Within HSE06, RbRhTe2 (space group R-3m) (on the lattice of KRhTe2) is found to have a calculated smallest direct gap of 1.264 eV.

Within HSE06+BSE, SrHfP2O8 (space group P-3m1, no. 164) is found to have a binding energy E_b of the lowest-energy direct exciton of 0.916 eV and a refractive index at λ = 589 nm from the Bethe–Salpeter equation of 1.805.

Al3NPAs (space group Imm2) was studied in r2SCAN, where its longest center-to-vertex distance in the As coordination polyhedron equals 2.385 Å.

ZrHfGeS6 (space group P3m1, no. 156) was studied in GW (G0W0 from HSE06), where its calculated band gap equals 1.6 eV.

Hf3CN2 (space group Immm, no. 71) was studied in r2SCAN, where its electron-phonon interaction constant lambda equals 0.542 and its mean free path l_e of conduction electrons at 300 K equals 7.937 nm.

Within r2SCAN, HfZrNi4Cu6 (space group Immm) is found to have a mass density of 9.424 g/cm3, a mean distance to the closest neighbouring atom of 2.446 Å, an a-axis lattice constant of 4.725 Å, a unit-cell parameter b of 8.071 Å, a c lattice constant of 8.185 Å and an average distance between Zr and its 6 nearest neighbours of 2.736 Å.

Zr2Se (space group P4/nmm, no. 129) was studied in HSE12s+SOC, where its volume equals 21 Å3/atom. Measurements on Zr2Se (Pnnm) find a volume of 19.98 Å³/atom (diffraction).

Ti2AgAl8 (space group P4/mmm, no. 123) was studied in PBEsol+DMFT, where its largest persistent d-electron local moment in the paramagnet equals 0.137 μ_B, its largest instantaneous d-electron local moment equals 1.658 μ_B and its m*/m_band equals 1.101.

Within r2SCAN, CaRuIrAs2 (space group I-4m2) is found to have a ρ_0 × λ (∥ c) of 16.03 10⁻¹⁶ Ω m².

MgHg2Te3 (space group Cmc21) was studied in HSE06, where its effective mass of electrons equals 0.09 m0.

KBaAs (space group F-43m, no. 216) was studied in PBEsol (remark: doubtful), where its mean high-frequency relative permittivity equals 6.323, its lattice thermal conductivity (κ_xx + κ_yy + κ_zz)/3 at 300 K equals 2.700 W/m-K, its isotopically pure lattice thermal conductivity κ_pure at 300 K, averaged over x, y and z equals 2.706 W/m-K and its directionally averaged long-wavelength refractive index equals 2.514.

Within PBEsol, MoS3 (space group Imma, no. 74) ((001) biaxial strain, ε = -1%) is found to have a calculated band gap of 0.0 eV.

CuBiTiS4 (space group Imma, no. 74) was studied in PET-OMat-S (machine-learned potential), where its lowest optical phonon frequency at Γ (imaginary shown as negative) equals -48.01 cm-1.

Within LDA, HfTiMoPt (space group P4mm, no. 99) is found to have a volume of 16 Å3/atom.

karelianite (V2O3) was studied in PBEsol+U, where its calculated band gap equals 0.3 eV. As measured, V2O3 (monoclinic, antiferromagnetic insulator, C2/c) has a band gap of 0.75 eV (single crystal, optical conductivity).

Within r2SCAN, GaAlIn3BAs6 (space group Cm, no. 8) is found to have a volume of 24 Å3/atom.

Lu2CuAl3 (space group Cm, no. 8) was studied in r²SCAN+SOC, where its calculated band gap equals 0.0 eV.

Pb2CdO2I2 (space group C2/m, no. 12) was studied in GW (G0W0 from r²SCAN), where its calculated band gap equals 3.0 eV.

Within WC, RuP (space group Pnma, no. 62) is found to have an electronic DOS in a window of about ±0.2 eV centered on the Fermi energy of 0.558 states/eV per atom.

ZrTiPt2Si2 (space group P-4m2, no. 115) ((001) biaxial strain, ε = -1.5%) was studied in r2SCAN, where its volume equals 18 Å3/atom.

Zn5SSe4 (space group I-4) was studied in r²SCAN+D3(BJ)-ATM, where its volume equals 22 Å3/atom.

Zn3Al2O6 (space group R3m) was studied in PBEsol, where its m_h* (harmonic average over directions) equals 1.262 m0, its Hill shear modulus equals 55.28 GPa, its E_Hill equals 150.2 GPa, its elastic constant C11 equals 248.9 GPa and its elastic constant C12 equals 154.6 GPa.

NaAlSiSe4 (space group I-4, no. 82) (with the lattice vectors of AgAlSiSe4) was studied in HSE06, where its lowest optical phonon frequency at Γ (imaginary shown as negative) equals 58.86 cm-1.

Ga4AlAs5 (space group I-4, no. 82) was studied in HISS, where its volume equals 22 Å3/atom.

Sc2AgZn (space group P4/mmm, no. 123) was studied in PBEsol, where its volume equals 19 Å3/atom.

Ba5Ca3Cd2 (space group P1, no. 1) was studied in WC, where its electronic DOS in a window of about ±0.4 eV centered on the Fermi energy equals 1.269 states/eV per atom.

Within r2SCAN, ZrAuAl2 (space group P4/mmm, no. 123) (remark: without LO-TO splitting) is found to have a highest-frequency Γ mode without LO–TO splitting of 326 cm-1.

Within LDA, HfZrSe2Te2 (space group Pm, no. 6) is found to have a formation energy from the elements of -1.1 eV/atom.

Na2Mg2SbBi (space group P4mm, no. 99) was studied in PET-OMat-S (machine-learned potential), where its elastic constant C44 equals 11.64 GPa, its isotropic Poisson ratio (VRH) equals 0.283, its aggregate compressional wave velocity V_P equals 3.192 km/s, its v_t (polycrystal) equals 1.755 km/s and its θ_D from the mean sound velocity equals 189.7 K.

Within r2SCAN, VRu2Zn (space group P4/mmm, no. 123) (-1% axial strain in the [110] direction) is found to have an a-axis lattice constant of 2.975 Å, a c lattice constant of 5.992 Å, a mass density of 9.974 g/cm3, a mean distance to the closest neighbouring atom of 2.558 Å, a shortest bond length from Zn to its first coordination sphere of 2.603 Å and a longest center-to-vertex distance in the Zn coordination polyhedron of 2.621 Å.

Hg4STe3 (space group Cm, no. 8) was studied in Stillinger-Weber (force field), where its Hill shear modulus equals 15.46 GPa, its E_Hill equals 41.79 GPa, its frequency of the highest optical mode at Γ in the computed cell equals 318.7 cm-1, its isotropic Poisson ratio (VRH) equals 0.351, its aggregate compressional wave velocity V_P equals 2.892 km/s and its v_t (polycrystal) equals 1.384 km/s.

GaGeSb (space group P-3m1, no. 164) was studied in MS1, where its electronic DOS in a window of about ±0.2 eV centered on the Fermi energy equals 0.055 states/eV per atom.